DFT results

1. AlPSe2S2 [C2]: HSE06 hybrid DFT theoretical least direct gap 3.04 eV
2. BaLa2ZnS5 [I4/mcm]: HSE06 hybrid DFT theoretical least direct gap 2.30 eV, density 4.87 g/cm³, energy above competing phases 3 meV/atom
3. TiSnO4 [No. 65]: HSE06 hybrid DFT theoretical least direct gap 3.47 eV, theoretical band gap with spin-orbit coupling 3.47 eV, density 5.72 g/cm³, energy above competing phases 34 meV/atom
4. CuHgInTe3 [No. 20]: HSE06 hybrid DFT theoretical least direct gap 0.65 eV, density 6.56 g/cm³, energy above competing phases 2 meV/atom
5. ScMoO4 [No. 2], spin polarisation off: r2SCAN meta-GGA theoretical least direct gap 1.02 eV
6. silver indium tungstate [No. 13]: HSE06 hybrid DFT theoretical least direct gap 3.93 eV, theoretical band gap with spin-orbit coupling 3.77 eV, density 7.79 g/cm³, energy above competing phases 7 meV/atom; vs measured: AgInW2O8 (P2/c): band gap = 3.12 eV (nanostructure, UV-vis diffuse reflectance)
7. Bi2SeS2 [No. 166]: HSE06+D3 theoretical least direct gap 1.23 eV, theoretical band gap with spin-orbit coupling 0.46 eV, density 7.23 g/cm³, energy above competing phases 52 meV/atom
8. nickel pyrovanadate [No. 14]: r²SCAN+U theoretical least direct gap 2.82 eV
9. KOsO3 [Pm-3m]: HSE06 hybrid DFT theoretical least direct gap 2.20 eV
10. SrCaSn [No. 62]: HSE06 hybrid DFT theoretical least direct gap 0.64 eV
11. BaGa2As2 [No. 10]: HSE06 hybrid DFT theoretical least direct gap 0.50 eV
12. Mg2InSbO6 [No. 146]: HSE06 hybrid DFT theoretical least direct gap 4.16 eV
13. cadmium selenide [No. 186]: HSE06 hybrid DFT theoretical least direct gap 1.49 eV, density 5.48 g/cm³, energy above competing phases -431 meV/atom; vs measured: CdSe (hexagonal, class 6mm, P63mc): density = 5.68 g/cm³; CdSe (wurtzite, P63mc): band gap = 1.75 eV (298 K)
14. lanthanum copper oxytelluride [No. 129]: HSE06 hybrid DFT theoretical least direct gap 2.17 eV, theoretical band gap with spin-orbit coupling 1.94 eV; vs measured: band gap = 2.4 eV (powder, optical measurement)
15. Ba2LaTaO6 [No. 12]: HSE06 hybrid DFT theoretical least direct gap 5.20 eV, theoretical band gap with spin-orbit coupling 5.08 eV
16. lead bismuth oxybromide [No. 107]: HSE06 hybrid DFT theoretical least direct gap 2.90 eV; vs measured: PbBiO2Br (I4/mmm): band gap = 2.47 eV